Calculated properties

Within rSCAN, O$_5$S$_4$W$_3$ (Amm2, #38) (remark: doubtful: it includes the strain energy of another functional's geometry) is found to have an E$_{form}$ of -1.25 eV per atom.
AlN$_2$Y (C2/m, #12) was studied in PBEsol (remark: doubtful), where its average ε$_∞$ equals 7.986 and its directionally averaged long-wavelength refractive index equals 2.826.
LuGa2AlO6 (Cm) (+1.5% biaxial strain in the (001) plane) was studied in PBE, where its cell volume per atom equals 11.9 Å³ per atom.
NbP (I4$_1$md, #109) (+1% [001] uniaxial strain) was studied in PET-OMat-S+D3(BJ) (machine-learned potential), where its cell volume per atom equals 15.7 Å³ per atom.
Pd2Si (P63/mmc) (at 6 GPa) was studied in r2SCAN, where its a equals 4.143 Å, its unit-cell parameter c equals 5.534 Å, its crystal density equals 9.726 g/cc, its ⟨d$_{NN}$⟩ equals 2.516 Å and its average Pd-site bond length (first coordination sphere) equals 2.719 Å. In the lab, Pd2Si (P-62m) at ambient pressure shows a density of 9.59 g/cm³.
Within r2SCAN, O$_5$Ti$_3$ (C2/m, #12) (+1% biaxial strain parallel to (100)) is found to have a cell volume per atom of 11.0 Å³ per atom. Measurements on unstrained O5Ti3 (C2/m) find a volume of 10.93 Å³/atom (diffraction).
Within PBEsol, CHfNNb (P4/mmm, #123) is found to have a cell volume per atom of 11.2 Å³ per atom.
Within LDA, a freestanding sheet of CrSe$_8$Ta$_3$ is found to have a mean density of states in a window of roughly ±0.2 eV centred on E$_F$ of 0.318 states/eV per atom and a spin polarisation in the vicinity of the Fermi level of -29.32 %.
B$_4$NbSc (Pmmm, #47) was studied in MACE-MPA-0 (machine-learned potential), where its bulk modulus B$_0$ equals 244 GPa.
Within mBJ, HfNi$_2$O$_6$Ti (R3, #146) is found to have a total magnetic moment per atom of 0.40 μ_B/atom.
Within PET-OMat-S (machine-learned potential), Pb$_6$S$_3$Se$_2$Te (P2/m, #10) (remark: without LO-TO splitting) is found to have a top zone-centre optical mode of 183 cm⁻¹.
Within PET-MAD-S 1.6 (machine-learned potential), InGa3As2Sb2 (P3m1) (+2.4% biaxial strain in the (0001) plane, other dimensions held) is found to have a lowest optical phonon frequency at Γ (imaginary shown as negative) of 35.46 cm⁻¹.
Within PBEsol, ZnCdGeSiO6 (R3) (+3% uniaxial strain along [0001], other dimensions held) is found to have an E$_{strain}$ of 4.367 meV/atom and an axial stress under uniaxial loading (tensile positive) of 3.939 GPa.
ZrCl4 (P2/c) (at 2 GPa) was studied in LDA, where its CBM effective mass equals 1.40 mₑ.
Within EAM (force field), MoSi2-type Au2Al (I4/mmm) (at 12 GPa) is found to have a cell volume per atom of 15.8 Å³ per atom.
Within PBEsol, GdNaO$_2$ (I4$_1$/amd, #141) is found to have a highest spin magnetic moment among all atomic sites of 6.895 Bohr magnetons.
Within PBEsol, Ge$_2$O$_8$SiZr (C2, #5) is found to have a cell volume per atom of 16.8 Å³ per atom.
Within vdW-DF-cx, BaO$_3$Ti (Pm$\bar{3}$m, #221) (with the lattice vectors of SrTiO$_3$) is found to have a lowest optical phonon frequency at Γ (imaginary shown as negative) of 109.9 cm⁻¹.
ordered ZnS$_{0.5}$Se$_{0.5}$ (P3m1, #156) was studied in PBE+D3, where its cell volume per atom equals 21.0 Å³ per atom.
GeLa$_2$Sc$_2$Si (I4mm, #107) was studied in PBEsol, where its a equals 4.294 Å, its unit-cell parameter c equals 15.98 Å, its crystal density equals 5.279 g/cc and its ⟨d$_{NN}$⟩ equals 2.964 Å.
Within LDA, a freestanding sheet of ordered NbS$_{0.5}$Se$_{1.5}$ (with the lattice vectors of Re$_2$SSe$_3$) is found to have a mean density of states in a window of roughly ±0.2 eV centred on E$_F$ of 0.969 states/eV per atom.
CaIn2 (Fd-3m) was studied in PBEsol (remark: without LO-TO splitting), where its top zone-centre optical mode equals 195 cm⁻¹.
Within PBEsol, PbZrO3 (Amm2) (+2% uniaxial strain along [010], other dimensions held) is found to have a computed bandgap energy of 2.53 eV.
CoFeNiPt (Pmmm, #47) was studied in WC, where its total magnetic moment per atom equals 1.38 μ_B/atom. As measured, Fe0.25Co0.25Ni0.25Pt0.25 (alloy, Fm-3m) has a saturation moment per atom of 1.464 μB (magnetization isotherm at 50 K).